Calculated properties

AlF7Zr (space group C2/m) (ISPIN = 1) was studied in r²SCAN+U+rVV10, where its volume equals 11.6 Å³ per atom.
Ca3MoO5 (space group Cmcm) was studied in r²SCAN+U, where its density equals 4.02 g/cm³ and its energy above competing phases equals 174 meV/atom.
In the lab, AuSc (Pm-3m) shows a volume of 19.14 Å³/atom (diffraction). AuSc (space group Pm-3m) was studied in r2SCAN meta-GGA, where its volume equals 19.4 Å³ per atom.
Within r²SCAN+rVV10, AlPdScTe5 (space group P3m1) (ISPIN = 1) is found to have an energy of formation of -0.71 eV per atom.